rSCAN predicts that Ga1 In4 P6 Sc1 [No. 25] has a hole mass (harmonic mean over directions) of 0.331 m_e.
SevenNet-0+D3(BJ) (machine-learned potential) predicts that As1 Ba1 Cu1 O1 Sr1 [No. 8] has a shear modulus (Hill average) of 23.81 GPa, a Young's modulus (Hill average) of 60.84 GPa, a highest zone-centre vibration of the computed cell of 384.2 cm⁻¹, a Poisson's ratio (Hill average) of 0.278, a longitudinal speed of sound in a polycrystal of 3.703 km/s and a transverse speed of sound in a polycrystal of 2.054 km/s.
WC predicts that Ge1 Ni4 Si3 [No. 99] (remark: doubtful: it includes the strain energy of another functional's geometry) has a formation energy of -0.43 eV/atom.
DFT (r2SCAN) predicts that As2 Ba1 Mn1 Ni1 [No. 119] (ferromagnetic alignment) has a theoretical band gap of 0.00 eV.
In experiments on unstrained Cs3Bi (phase not stated), the band gap is 0.5 eV. hybrid DFT (HSE06) predicts that Cs3Bi [P63/mmc] (on the lattice of Fr3Bi) has a theoretical band gap of 0.21 eV.
MGGAC predicts that Cd1 Hg2 Mg1 Te4 [No. 121] has a hole mass (harmonic mean over directions) of 0.284 m_e.
DFT (PBEsol) predicts that CaMgV2O7 [C2] has a bulk modulus of 84 GPa.
r2SCAN+rVV10 predicts that S4 Te2 V2 Zr1 [No. 164] (same cell size and shape as Hf2ZrS4Te2) has a density of states within about 0.2 eV of the Fermi level of 0.484 states/eV per atom, a spin polarisation near the Fermi level of 78.18 % and a largest spin moment on one atom of 1.634 μB.
DFT (PBEsol) gives Co4 Ga1 Ni3 [No. 139] (+1% equibiaxial strain in (001)) a strain normal to the (001) plane of -1.213 %.
DFT (r2SCAN) gives Ca2AgHgAs2 [P-6m2] a volume of 23.4 Å³/atom.
DFT (PBEsol) predicts that Cs2 Cu1 Se3 Sn1 Te1 [No. 8] has a volume of 32.2 Å³/atom.
BEEF-vdW gives Ga2 In1 Se4 [No. 111] a volume of 29.4 Å³/atom.
hybrid DFT (HSE06) predicts that As1 Ba1 Rb1 [No. 189] (same cell size and shape as KBaAs) has a theoretical smallest direct gap of 0.942 eV.
AM05 gives Ba1 H1 O2 V1 [No. 123] a density of states within about 0.4 eV of the Fermi level of 0.522 states/eV per atom and a largest spin moment on one atom of 1.320 μB.
r2SCAN+D3(BJ) predicts that Re1 S4 Se2 W2 [No. 8] (under 4 GPa pressure) has a longest distance from S to its first shell of neighbours of 2.402 Å and a change in volume of -6.623 %.
DFT-LDA predicts that C2 Cl4 N3 P1 [No. 63] (under 8 GPa pressure) has a volume of 14.4 Å³/atom.
r2SCAN+rVV10 predicts that Cr1 F6 Tl1 [No. 148] (+1.5% equibiaxial strain in (0001)) has a largest spin moment on one atom of 2.528 μB, an orbital moment of the most magnetic element of -0.029 μB, an energy relative to the unstrained cell of 0.838 meV/atom and a mean in-plane stress, positive in tension of 0.660 GPa.
PET-OMat-S (machine-learned potential) predicts that Ru8 Zr1 [No. 139] has a lowest optical phonon at the zone centre (negative if imaginary) of 98.90 cm⁻¹.
hybrid DFT (HSE06) gives Ca2 Ni1 O6 Pd1 [No. 146] a volume of 11.8 Å³/atom.
DFT (r2SCAN) gives neptunium diarsenide [No. 64] a net magnetic moment of 1.23 μB/atom.
DFT (PBEsol) predicts that In1 Ni8 [No. 139] (opposite spins on successive (001) layers) has a volume of 11.3 Å³/atom.
hybrid DFT (HSE06) predicts that SrNiPdSi [P-6m2] has a density of states within about 0.2 eV of the Fermi level of 0.452 states/eV per atom.
In the lab, ZnInGaO4 (R-3m) shows a band gap of 3.27 eV (powder, optical gap). DFT (PBEsol) predicts that indium gallium zinc oxide [No. 74] has a theoretical band gap of 1.59 eV.
DFT (r2SCAN) gives ZrRuCoGa [F-43m] a lowest optical phonon at the zone centre (negative if imaginary) of 191.8 cm⁻¹.
SevenNet-0 (machine-learned potential) gives C3 Ge5 Si4 [No. 6] (under +5.4% shear between [001] and [010]) an energy relative to the unstrained cell of 4.339 meV/atom and a shear stress of 1.504 GPa.
DFT-LDA gives T1-pentamolybdenum trisilicide a density of states within about 0.4 eV of the Fermi level of 0.662 states/eV per atom.
hybrid DFT (HSE06) predicts that As1 P3 Zr4 [No. 221] (remark: doubtful) has a density of states within about 0.2 eV of the Fermi level of 0.353 states/eV per atom.
r2SCAN+D3(BJ)-ATM gives Pd5Ag [C2/m] a volume of 15.1 Å³/atom.
OFR2 gives NaLiVF6 [P312] a theoretical band gap of 0.00 eV.
Experimentally, C34H26 (P-1) has a volume of 10.18 Å³/atom (293 K, diffraction). CHGNet 0.3.0+D3(BJ) (machine-learned potential) gives C34H26 [No. 2] a volume of 9.1 Å³/atom.
WC gives Cs1 F1 I1 [No. 139] a mean electron effective mass of 0.89 m_e.
MACE-MPA-0 (machine-learned potential) predicts that Cu1 La2 N3 [No. 71] (+1.2% equibiaxial strain in (100)) has a volume of 15.4 Å³/atom.